Computed values

Crystal & Symmetry & System & Theory & Result & lab value \\
\hline
C14 Laves phase ScRe$_{2}$ & - & - & DFT (PBE) & volume 17 Å³ per atom & volume = 17.23 Å³/atom (diffraction) \\
Br/Ge$_{1}$Si$_{4}$/H with an electron concentration of 1.2×10¹³ cm⁻² & - & - & LDA (charged gate) & Stark shift of the gap 148 meV; capacitance-equivalent thickness 1.52 nm & - \\
cubic BeAlB & F$\bar{4}$3m, #216 & (110) surface plane & r2SCAN+rVV10 & work function 4.5 eV & - \\
trigonal Zr$_{3}$Tl$_{2}$P$_{2}$ & P$\bar{3}$m1, #164 & - & r2SCAN+rVV10 & largest atomic moment 0.15 μB; magnetisation 0.07 T; size of the spin polarisation at Fermi level 13 %; lead of parallel spins over the best other order 4 meV per magnetic atom & - \\
hexagonal BaSrNi$_{2}$O$_{6}$ & P$\bar{6}$m2, #187 & - & r2SCAN+U & volume 13 Å³ per atom & - \\
rhombohedral LaUS$_{2}$ & R$\bar{3}$m, #166 & - & DFT (r2SCAN) & net magnetic moment 0.8 μB per atom & - \\
rhombohedral cesium tantalate & R$\bar{3}$, #148 & - & hybrid DFT (HSE06) & calculated least direct gap 5.78 eV & - \\
Zr4FeAl3 & P1 & - & DFT (r2SCAN) & density 5.42 g/cm³; energy above competing phases 116 meV/atom; cohesive energy 5.13 eV/atom; states at Fermi level 0.60 per eV per atom & - \\